Simulation summary

diiron arsenide (P4/nmm) by r²SCANh -> spin moment of iron 3.15 Bohr magnetons [lab value: ordered moment = 1.28 μB (Cu2Sb type, for Fe, M(I) site)]
szomolnokite (FeSO4·H2O) (C2/c) by B3LYP -> spin moment of iron 3.46 Bohr magnetons
calcite-type iron carbonate by vdW-DF2 -> spin moment of iron 3.35 Bohr magnetons [lab value: ordered moment = 5 μB (calcite type, for Fe, neutron diffraction)]
perovskite yttrium orthoferrite by r²SCAN -> spin moment of iron 3.81 Bohr magnetons
orthorhombic LaFeO3 (Pnma) by r²SCAN -> spin moment of iron 3.79 Bohr magnetons [lab value: ordered moment = 3.77 μB (powder, for Fe, time-of-flight neutron diffraction)]
magnetoplumbite (lead hexaferrite) by PBE+D3 (remark: D3 may have made this false) -> spin moment of iron 3.54 Bohr magnetons, spin moment of oxygen 0.38 Bohr magnetons
B20 iron germanide (P2_13) by PBE+D3 -> spin moment of iron 1.12 Bohr magnetons [lab value: ordered moment = 1 μB (cubic B20, for Fe, quoted from earlier work)]
Fe2MnGa (Fm-3m) by r²SCAN+D3 -> spin moment of iron 2.57 Bohr magnetons, spin moment of manganese 3.44 Bohr magnetons
ferrous metasilicate (Pbca) by r²SCANh -> spin moment of iron 3.48 Bohr magnetons
kagome Fe3Sn2 by rev-vdW-DF2 -> spin moment of iron 2.12 Bohr magnetons [lab value: ordered moment = 2.1 μB (single crystal, for Fe, 5 K, saturation magnetization per Fe)]
spinel cadmium ferrite (Fd-3m) by HSE -> spin moment of iron 4.06 Bohr magnetons
almandine (Al2Fe3O12Si3) by B3LYP -> spin moment of iron 3.55 Bohr magnetons
strontium hexaferrite (SrFe12O19) by PBE0 -> spin moment of iron 4.00 Bohr magnetons, spin moment of oxygen 0.39 Bohr magnetons
TmFeO3 (Pnma) by DFT-LDA (remark: 4f moments left out) -> spin moment of iron 0.80 Bohr magnetons
CuAl2-type iron digermanide by r²SCAN -> spin moment of iron 2.10 Bohr magnetons [lab value: ordered moment = 1 μB (for Fe, 4.2 K, approximate)]
terbium iron garnet (Ia-3d) by HSEsol (remark: 4f moments left out) -> spin moment of iron 3.99 Bohr magnetons
inverse Heusler Fe2CoSi (F-43m) by LAK -> spin moment of iron 2.97 Bohr magnetons, spin moment of cobalt 1.60 Bohr magnetons
iron molybdenum oxide Fe2Mo3O8 (P6_3mc) by r²SCANh -> spin moment of iron 3.46 Bohr magnetons, spin moment of molybdenum 0.00 Bohr magnetons [lab value: ordered moment = 4.61 μB (hexagonal polar, for Fe, 1.7 K, neutron powder diffraction)]
naquite (iron monosilicide) by RPBE -> spin moment of iron 0.00 Bohr magnetons
beta-FeSe (P4/nmm) by BEEF-vdW -> spin moment of iron 2.72 Bohr magnetons
intermetallic Fe2CoGa (F-43m) by vdW-DF-cx -> spin moment of iron 2.56 Bohr magnetons, spin moment of cobalt 1.06 Bohr magnetons
FeSb2O4 (P42/mbc) by r²SCAN -> spin moment of iron 3.41 Bohr magnetons [lab value: ordered moment = 3.8 μB (for Fe, 4.2 K, neutron powder diffraction)]
antiperovskite tetrairon nitride by optB86b-vdW -> spin moment of iron 2.96 Bohr magnetons [lab value: ordered moment = 2 μB (for Fe, face-centre site next to N, approximate)]
Fe2VSn (Fm-3m) by GGA-PBE -> spin moment of iron 1.46 Bohr magnetons, spin moment of vanadium 0.00 Bohr magnetons